Computed values

With hybrid DFT (HSE06), we obtain for Ni2C [No. 140] (remark: doubtful) a lowest optical phonon frequency at Γ (imaginary shown as negative) of 39.03 cm⁻¹.
Calculations on FrOsF6 [No. 166] with MS-B86bl yield a volume of 23.0 A^3/atom.
With HSE06+BSE, we obtain for Sr2MgS3 [No. 164] an index of refraction n at a wavelength of 589 nm accounting for electron-hole attraction of 2.439.
With MACE-MPA-0 (machine-learned potential), we obtain for Nb2CoIr [P4/mmm] a volume of 15.1 A^3/atom.
With DFT (PBEsol), we obtain for Sn5Ge4Pb3 [P3m1] a bulk modulus B of 43 GPa.
With N12, we obtain for Ba5Sb2OTe [No. 123] a volume of 37.5 A^3/atom.
With r2SCAN-L, we obtain for Ti3Cu [No. 225] (lattice fixed to that of Ti3Ir) a spin polarisation near the Fermi level of -9.20 % and a maximum local spin moment of 1.224 μB.
Calculations on Ta3In [No. 123] (biaxial ε_∥ = -1.2%, (100) plane) with PET-MAD-S 1.6 (machine-learned potential) (remark: without LO-TO splitting) yield a highest Γ-point phonon frequency of 175 cm⁻¹.
Calculations on BaCaNiSbO6 [No. 216] with hybrid DFT (HSE06) (remark: doubtful: the cell and its end members may not have kept one structure) yield a Ba2NiSbO6–Ca2NiSbO6 mixing energy (Fm-3m endmembers as reference) of 20.14 meV/atom.
Calculations on LaMoN3 [P21/m] with DFT (PBEsol) yield a highest Γ-point phonon frequency of the simulation cell of 922.5 cm⁻¹.
Calculations on K2AlH5 [P4/mmm] with GW (G0W0 from HSE06) yield a theoretical lowest direct band-gap energy E_dir of 5.494 eV.
Calculations on Rb2PdH6 [No. 225] (under uniaxial strain of -0.8% in the [110] direction) with hybrid DFT (HSE06) yield a theoretical electronic band gap of 4.48 eV.
With MACE-MPA-0 (machine-learned potential), we obtain for FeCo [No. 38] a volume of 11.6 A^3/atom. Measurements on FeCo (Pm-3m) find a volume of 11.66 Å³/atom (diffraction).
Calculations on RbLiZnS2 [No. 15] (biaxial ε_∥ = +4.5%, (100) plane) with DFT (r2SCAN) yield a lattice constant a of 7.377 angstrom, a b-axis lattice constant of 11.68 angstrom, a unit-cell edge length c of 6.612 angstrom, a crystallographic density D_x of 3.171 g/cm3, a mean nearest-neighbour distance of 2.626 angstrom and a shortest Zn–neighbor distance in the first coordination shell of 2.393 angstrom.
With DFT (PBEsol), we obtain for LuScN2 [Cmmm] a bulk modulus B of 197 GPa.
Calculations on Be3ZnS3Se [No. 156] with hybrid DFT (HSE06) yield a theoretical electronic band gap of 4.07 eV.
With rVV10, we obtain for YTiO [P4/nmm] a volume of 15.7 A^3/atom.
Calculations on CsBrF2 [No. 166] (biaxial ε_∥ = -1.5%, (0001) plane) with DFT (PBEsol) yield a strain energy of 0.871 meV/atom and a mean in-plane normal stress in the tension-positive convention of -0.414 GPa.
With DFT (r2SCAN), we obtain for WRuCu2 [No. 63] (remark: without LO-TO splitting) a highest Γ-point phonon frequency of 244 cm⁻¹.
With HSE12s, we obtain for CaLaRu4P4 [No. 65] a theoretical electronic band gap of 0.00 eV.
With PET-OMat-S (machine-learned potential), we obtain for GaIn4As3Sb2 [R3m] a bulk modulus B of 44 GPa.
With DFT (r2SCAN), we obtain for SrTiSi2O7 [No. 63] (under uniaxial strain of -0.75% in the [001] direction) an ε(0) of 9.5.
With DFT (PBEsol), we obtain for Ag2Zn2TeO6 [No. 12] a lattice constant a of 5.341 angstrom, a b-axis lattice constant of 9.189 angstrom, a unit-cell edge length c of 6.307 angstrom, a crystallographic density D_x of 6.186 g/cm3, a mean nearest-neighbour distance of 1.996 angstrom and a lattice angle β of the conventional cell of 98.57 °.
With DD-r2SCANH, we obtain for CsRbSn2O3 [No. 166] (1.5 GPa) a theoretical electronic band gap of 2.30 eV.